DFT results

[r2SCAN-L] CaLa3 in P-6m2: computed E_gap = 0.0 eV
[Stillinger-Weber (force field)] CdHg3S2Se2 in Cmm2 (remark: without LO-TO splitting): highest-frequency Γ mode without LO–TO splitting = 347 cm^-1
[PBEsol] TiScN in P-6m2, cell parameters taken from ScZrN (remark: doubtful: the average over energy may be far from the value at the Fermi level itself, and can even change the other way): mean density of states in a window of roughly ±0.2 eV centred on E_F = 0.649 states/eV per atom
[HSE06] K2Tl3InCl6 in C2: computed E_gap = 3.6 eV
[r2SCAN] cubic Rb2GeF6 in Fm-3m: effective mass of electrons = 0.64 m₀
[Stillinger-Weber (force field)] Cd2SeTe in P3m1 (remark: without LO-TO splitting): highest-frequency Γ mode without LO–TO splitting = 246 cm^-1
[PET-OMAD-S (machine-learned potential)] Sn2PbSiO8 in Cmmm: softest optical mode frequency at q = 0 (negative if unstable) = 45.46 cm^-1
[LDA] ZnS in P3m1, -1% biaxial strain in the (10-10) plane: cell volume per atom = 18 A^3/atom [experiment: unstrained ZnS (4-layer polytype, P63mc): volume 19.81 Å³/atom (diffraction)]
[HSE06] Ag4HfTe3S in Cm: softest optical mode frequency at q = 0 (negative if unstable) = 27.31 cm^-1
[PBEsol] GeSnO3 in R-3: softest optical mode frequency at q = 0 (negative if unstable) = 106.1 cm^-1
[r2SCAN] InCuAg in I4mm, -4.5% biaxial strain in (100), no Poisson relaxation: mean density of states in a window of roughly ±0.2 eV centred on E_F = 0.210 states/eV per atom, ⟨v_F⟩ = 13.05 10⁵ m/s, elastic strain energy = 49.58 meV atom⁻¹, average in-plane stress (tensile positive) = -11.69 GPa
[SevenNet-0+D3(BJ) (machine-learned potential)] Na2TeCl4I2 in I4/m (remark: without LO-TO splitting): highest-frequency Γ mode without LO–TO splitting = 263 cm^-1
[PBEsol] Sr2Ca2Sb2S in I4/mmm: effective mass of electrons = 0.24 m₀
[PBEsol+DMFT] VPbO2H in P4/mmm, cell parameters taken from BaVO2H: largest persistent d-electron local moment in the paramagnet = 1.813 μ_B, maximum equal-time d-shell moment = 2.186 μ_B, quasiparticle mass enhancement factor m*/m_b = 5.473
[DD-RSH-CAM] MgS in R3m: computed E_g^dir = 5.520 eV
[r2SCAN] ZrScN2 in P4/mmm, -1.5% axial strain in the [110] direction: softest optical mode frequency at q = 0 (negative if unstable) = 240.5 cm^-1